Calculations on Cu2WSe4 [#121] with DD-r2SCANH with spin-orbit coupling yield a calculated band gap of 2.2 eV.
Calculations on RbCdAs3O6 [#40] with r2SCAN yield a density of 4.30 g/cm³, an energy above competing phases of 41 meV/atom and a cohesive energy of 3.89 eV/atom.
Calculations on LaRu2GeP [I4mm] with optB86b-vdW yield a volume of 18 Å³ per atom.
With r2SCAN, we obtain for NaCa(CN2)(N3) [#10] a net moment of 0.0 μB per atom.
With r2SCAN, we obtain for SrRu2P2 [#139] a resistivity at 300 K of a square wire 8 nm wide in r2SCAN of 42.9 μΩ cm.
Calculations on MgAg6Sn [#225] with r2SCAN yield a volume of 18 Å³ per atom.
Calculations on Ca2Si2I [#166] with r2SCAN+rVV10 yield a width of the hyperbolic range of photon energy of 1.25 eV, a chroma C* of 17, a lightness L* of 68, a redness a* of 15, a yellowness b* of 9 and a least plasma energy over polarisations of 1.10 eV.
Calculations on Nb6RhAu [#200] with r2SCAN yield an energy of formation of -0.2 eV per atom.
With HSE06, we obtain for WO2I2 [#15] a calculated band gap of 0.4 eV.
Calculations on La3Ag3Sb4 [#220] with r2SCAN yield a density of 7.61 g/cm³, an energy above competing phases of 52 meV/atom and a cohesive energy of 3.96 eV/atom.
With r2SCAN, we obtain for Pd5TlAs [#123] a density of 11.66 g/cm³, an energy above competing phases of -56 meV/atom, a cohesive energy of 4.01 eV/atom and a states at Fermi level of 0.15 per eV per atom.
With r2SCAN+rVV10, we obtain for NaCdSb [#186] a net moment of 0.0 μB per atom.
Calculations on Mg2P2Se6 [#14] with r2SCAN+rVV10 yield a density of 4.26 g/cm³, an energy above competing phases of 99 meV/atom and a cohesive energy of 3.32 eV/atom.
With r2SCAN+rVV10, we obtain for Ca3In2As4 [Pnnm] a net moment of 0.0 μB per atom.
Calculations on BaPb(CO3)2 [#6] with r2SCAN yield a volume of 15 Å³ per atom.
Calculations on K3B6O10Br [#160] with r2SCAN yield a net moment of 0.0 μB per atom.
With PBEsol with the coupling to phonons, we obtain for AcTh2BiSb2 [#164] a Sommerfeld coefficient γ of 10.88 mJ/(mol K²).
With r2SCAN, we obtain for ZnGa2TiN4 [#111] a calculated band gap of 2.9 eV.
With scattering in proportion to the density of states in r2SCAN with spin-orbit coupling, we obtain for 1T-SnSe2 a Seebeck coefficient with 10²⁰ electrons per cm³ at 600 K, with scattering in proportion to the density of states of -185 μV/K and a Seebeck coefficient with 10²⁰ holes per cm³ at 600 K, with scattering in proportion to the density of states of 282 μV/K.
Calculations on CaYN3 [#8] with r2SCAN yield a net moment of 0.0 μB per atom.
Calculations on PbF2 [#186] with PBEsol yield an energy of formation of -2.3 eV per atom. Measurements on PbF2 (phase not stated) find a formation enthalpy of -158.5 kcal/mol (single crystal, 298 K).
Calculations on Nb10O23I4 [Cmm2] with r2SCAN+rVV10 yield a net moment of 0.0 μB per atom.
With r2SCAN+rVV10, we obtain for Mg3ZnTa2O9 [#158] a density of 6.65 g/cm³, an energy above competing phases of 6 meV/atom and a cohesive energy of 6.24 eV/atom.
With r2SCAN, of the electrons alone, at long wavelengths, we obtain for Bi2Si3O6(BO3)2 [#199] a refractive index of 1.733 and a birefringence of 0.000.
With r2SCAN+rVV10, we obtain for SrPb3GeSe5 [Cm] an energy of formation of -0.9 eV per atom.
Calculations on Cs2NaSbCl6 double perovskite with HSE06+D3 yield a calculated band gap of 3.9 eV.
With time-dependent LDA, we obtain for RbEuS2 [#166] a main peak of electron energy loss by TDDFT of 22.4 eV.
Calculations on Pb4TeBr6 [#44] with r2SCAN+rVV10 yield a net moment of 0.0 μB per atom.
With r2SCAN, we obtain for KTl4 [#139] a width of the hyperbolic range of photon energy of 0.00 eV, a chroma C* of 16, a lightness L* of 76, a redness a* of 15, a yellowness b* of -3 and a least plasma energy over polarisations of 2.23 eV.
With PBEsol, we obtain for VGa4 [#229] (remark: the magnetic order is undecided) a net moment of 0.0 μB per atom.
With r2SCAN+rVV10, we obtain for Mg7HgTa4O18 [#143] a density of 7.00 g/cm³, an energy above competing phases of 31 meV/atom and a cohesive energy of 6.21 eV/atom.
With r2SCAN+rVV10, we obtain for SnCl2 [Fm-3m] a volume of 27 Å³ per atom. As measured, SnCl2 (Pnma) has a volume of 26.49 Å³/atom (diffraction).